[MACE-MPA-0 (machine-learned potential)] double perovskite BiNaCs2F6 (remark: without LO-TO splitting): top optical phonon = 425 cm-1
[PBE+D3(BJ)] ZnIn2S4 (P63mc), -1% uniaxial strain along [1-100] (remark: without LO-TO splitting): top optical phonon = 370 cm-1
[RPBE] B3 ZnO, +1% biaxial strain in the (111) plane (remark: without LO-TO splitting): top optical phonon = 336 cm-1; vs experiment: ZnO (P63mc): highest zone-centre phonon 552 cm⁻¹ (the silent B1 mode, at 10 K, by inelastic neutron scattering, on a single crystal)
[PET-MAD-S 1.6 (machine-learned potential)] rhombohedral AlGaAsSb (No. 160) (remark: without LO-TO splitting): top optical phonon = 329 cm-1
[PBE] Au3NbSe3S (R3m) (remark: without LO-TO splitting): top optical phonon = 359 cm-1
[PET-OMat-S (machine-learned potential)] C, sheet (remark: without LO-TO splitting): top optical phonon = 1554 cm-1
[r²SCAN] tetragonal IrLaP (No. 109), -2.25% biaxial strain in the (110) plane (remark: without LO-TO splitting): top optical phonon = 354 cm-1
[PBE] monoclinic Ta2As3P (No. 8) (remark: without LO-TO splitting): top optical phonon = 337 cm-1